Calculated properties

* Mg3ZnSn2O8 (R-3m): PET-OMAD-S (machine-learned potential) (remark: without LO-TO splitting) highest zone-center phonon 687 cm-1
* Ba2ZrTaO6 (barium zirconium tantalum oxide) (P4/mmm): MACE-MPA-0 (machine-learned potential) (remark: without LO-TO splitting) highest zone-center phonon 562 cm-1
* Tl2O2ClI (Pmm2), (001) plane strained biaxially by +1.2%: rVV10 (remark: without LO-TO splitting) highest zone-center phonon 489 cm-1
* cubic perovskite SrFeO3 (Pm-3m), +3% uniaxial strain along [001]: HISS (remark: without LO-TO splitting) highest zone-center phonon 561 cm-1 [experiment: unstrained SrFeO3 (cubic perovskite, Pm-3m): highest zone-centre phonon = 559 cm⁻¹ (300 K, far-infrared ellipsometry)]
* Li2BaSrSb2 (lithium barium strontium antimonide) (P-3m1): SevenNet-l3i5 (machine-learned potential) (remark: without LO-TO splitting) highest zone-center phonon 317 cm-1
* AgCuAsO4 (I-4), +4.5% shear deformation between [100] and [001]: HSE06 (remark: without LO-TO splitting) highest zone-center phonon 836 cm-1
* Ce2PdZnO6 (cerium palladium zinc oxide) (R-3): MACE-MPA-0+D3(BJ) (machine-learned potential) (remark: without LO-TO splitting) highest zone-center phonon 514 cm-1
* NbW3TiC5 (P3m1): PET-OMat-S (machine-learned potential) (remark: without LO-TO splitting) highest zone-center phonon 725 cm-1
* CrB-type YSi (Cmcm): HSE06 (remark: without LO-TO splitting) highest zone-center phonon 347 cm-1
* Mo-Ir-Rh compound Mo2IrRh (Cmmm): PET-OMat-S (machine-learned potential) (remark: without LO-TO splitting) highest zone-center phonon 213 cm-1
* MgCdZn2O4 (magnesium cadmium zinc oxide) (Cmmm), +2.25% shear deformation between [010] and [001]: SevenNet-0 (machine-learned potential) (remark: without LO-TO splitting) highest zone-center phonon 527 cm-1
* Ni-Au-Ga compound Ni2AuGa (Fm-3m): BEEF-vdW (remark: without LO-TO splitting) highest zone-center phonon 198 cm-1
* Al2SnSe (aluminum tin selenide) (I-42d), under biaxial strain of +3% in the (110) plane, other dimensions fixed: r2SCAN (remark: without LO-TO splitting) highest zone-center phonon 332 cm-1
* CdO (cadmium(II) oxide) (Fm-3m), under biaxial strain of +2.4% in the (001) plane, other dimensions fixed: r2SCAN (remark: without LO-TO splitting) highest zone-center phonon 266 cm-1 [experiment: unstrained CdO (rocksalt, Fm-3m): highest zone-centre phonon = 262 cm⁻¹ (infrared measurements)]
* CuAuAl2S4 (I-4): PBEsol (remark: without LO-TO splitting) highest zone-center phonon 450 cm-1
* Mg-Y-Zn-Al compound Mg3Y3Zn2Al (P-62m): HSE06 (remark: without LO-TO splitting) highest zone-center phonon 306 cm-1